Within PBEsol, Fr2CsK3I6 in C2/m (remark: without LO-TO splitting) is found to have a top zone-centre optical mode of 104 cm⁻¹.
Ca2CdNSb in P4/mmm was studied in r2SCAN (remark: without LO-TO splitting), where its top zone-centre optical mode equals 467 cm⁻¹.
Ge6SiC in P3m1 was studied in PET-OMAD-S (machine-learned potential) (remark: without LO-TO splitting), where its top zone-centre optical mode equals 616 cm⁻¹.
Cd3SnSe4 in I-42m (+2% uniaxial strain along [100], other dimensions held) was studied in r2SCAN (remark: without LO-TO splitting), where its top zone-centre optical mode equals 167 cm⁻¹.
Ni2Pt7 in P-31m, trigonal was studied in HSE06 (remark: without LO-TO splitting), where its top zone-centre optical mode equals 206 cm⁻¹.
Within SevenNet-0 (machine-learned potential), Zr2V in P6/mmm, hexagonal (remark: without LO-TO splitting) is found to have a top zone-centre optical mode of 197 cm⁻¹.
Within HSE06, IrNbTaV in F-43m, cubic (in the TiTaNbIr lattice) (remark: without LO-TO splitting) is found to have a top zone-centre optical mode of 226 cm⁻¹.
When unstrained Mg2GeO4 (Fd-3m) is measured, the highest zone-centre phonon is 777 cm⁻¹ (powder, Raman). magnesium orthogermanate (Mg2GeO4) in Imma, orthorhombic (-1% axial strain in the [001] direction) was studied in r2SCAN (remark: without LO-TO splitting), where its top zone-centre optical mode equals 803 cm⁻¹.
η-AuSn4 in Ccce (+1.6% biaxial strain in the (010) plane, other dimensions held) was studied in r2SCAN (remark: without LO-TO splitting), where its top zone-centre optical mode equals 124 cm⁻¹.
LaSrNO in R3m, rhombohedral was studied in PBEsol (remark: without LO-TO splitting), where its top zone-centre optical mode equals 461 cm⁻¹.
Al4PAs2Sb in I-42m was studied in PBEsol (remark: without LO-TO splitting), where its top zone-centre optical mode equals 408 cm⁻¹.
Within PBEsol, AuK5Br4 in C2/m, monoclinic (in the K5AuCl4 lattice) (remark: without LO-TO splitting) is found to have a top zone-centre optical mode of 158 cm⁻¹.